Simulation summary

| Crystal | Symmetry | Case | experiment | Theory | Remark | Result |
|---|---|---|---|---|---|---|
| Zr5Pb3 | P63/mcm | - | a = 8.53 Å (Mn5Si3 type) | r²SCAN | - | a-axis length 8.622 Å; lattice constant c 5.870 Å |
| Pt3Ag | I4/mmm | - | - | HLE17 | - | density of states within about 0.4 eV of the Fermi energy 1.042 states/eV per atom |
| GeSi7 | No. 31 | Si_i^{0} center, 32-atom supercell | - | HSE | - | calculated ε(lowest unoccupied) − ε(highest occupied) 0.000 eV |
| TiInTlF6 | No. 8 | Cl_F center (site 3 of 4), 1/24 substitution | - | HSE | - | a-axis length 10.04 Å; b-axis lattice constant 6.592 Å; lattice constant c 5.226 Å; mean shortest interatomic distance from the doping site 2.534 Å; volume change per atom 6.750 % |
| YSr4Te5 | No. 87 | Y_Te^{0} center (next to 4 Sr and 2 Y), 30-atom supercell | - | r²SCAN | - | density of states within about 0.4 eV of the Fermi energy 0.543 states/eV per atom |
| Al4In2P5Sb | No. 156 | P_In^{0} center (next to 4 P), 36-atom supercell | - | HSE | - | calculated largest Eg near the Fermi energy 0.465 eV; calculated ε(lowest unoccupied) − ε(highest occupied) 0.465 eV |
| GaPtMg2O6 | No. 146 | v_Mg^{0} center (site 1 of 2), 40-atom supercell | - | HSE | doubtful: the average over energy may be far from the value at the Fermi level itself, and can even change the other way | density of states within about 0.4 eV of the Fermi energy 0.249 states/eV per atom |
| Ag2Cs4PAs | No. 38 | - | - | MACE-MPA-0 (machine-learned potential) | - | atomic volume 36.5 Å3/atom |
| Ni3BaGe2 | No. 194 | Ga_Ge center, 1/12 substitution | - | GGA-PBEsol | - | substitution energy E_sub 0.37 eV |
| AuLi2Ge | No. 216 | - | - | PBEsol+D3 | - | density of states within about 0.4 eV of the Fermi energy 0.243 states/eV per atom |
| Fe2NbTe3 | No. 11 | two-dimensional (2D) nanosheet, 1 layer thick | - | rVV10 | - | work function φ 4.53 eV |
| (110)-oriented NiCoAs surface | No. 216 | 9.5 Å thick layer | - | vdW-DF3-opt1 | - | density of states within about 0.2 eV of the Fermi energy 0.658 states/eV per atom |
| TlRb4F5 | No. 79 | - | - | HSE | - | calculated largest Eg near the Fermi energy 5.784 eV; calculated ε(lowest unoccupied) − ε(highest occupied) 5.784 eV |
| CrNi24Ge11 | No. 189 | - | - | r²SCAN | - | a-axis length 6.909 Å; lattice constant c 10.04 Å |
| TaSn2S4Se2 | - | Te substituting for S (next to 3 Sn) in a sheet, 1 in 12 | - | vdW-DF2 | - | density of states within about 0.4 eV of the Fermi energy 0.283 states/eV per atom |
| In2ZnS2Se2 | No. 1 | - | - | HSE | - | calculated largest Eg near the Fermi energy 2.171 eV; calculated ε(lowest unoccupied) − ε(highest occupied) 2.171 eV |
| PdMgSrBa | No. 160 | - | - | GGA-PBEsol | doubtful | mean Fermi speed 3.196 10⁵ m/s |
| NbTa2TiC4 | No. 123 | Ti_Ta^{0} center, 32-atom supercell | - | rMS-RPBEl | - | density of states within about 0.4 eV of the Fermi energy 0.307 states/eV per atom |
| CaF2 | Fm-3m | (311) surface, 8.2 Å film | bulk CaF2 (Fm-3m): smallest direct gap = 12.1 eV (far-UV reflectance) | HISS | - | calculated min. direct gap 8.243 eV |
| Ir2Cu3Al5 | C2/m | Ag substituting for Cu (10-fold site), 1 in 12 | - | mBEEF | doubtful: it includes the strain energy of another functional's geometry | substitution energy E_sub 0.52 eV |
| C15 TiCo2 | Fd-3m | Ca substituting for Ti, 1 in 8 | - | r²SCAN | - | a-axis length 6.637 Å; mean dopant–neighbour distance over the 16 closest atoms 2.871 Å; volume change per atom 2.694 % |
| Ti2O3 (titanium(III) oxide) | - | (11-20)-oriented film, thickness of about 8 Å, with substitution of the outermost O by Se | - | HSEsol | - | calculated Eg 0.00 eV |
| (100)-oriented In2CdGeAs4 surface | No. 121 | 6.0 Å thick layer | - | r²SCAN | - | IP 5.15 eV |
| CrLiSe2 | No. 164 | - | - | GGA-PBEsol | - | net magnetization 0.75 μ_B/atom |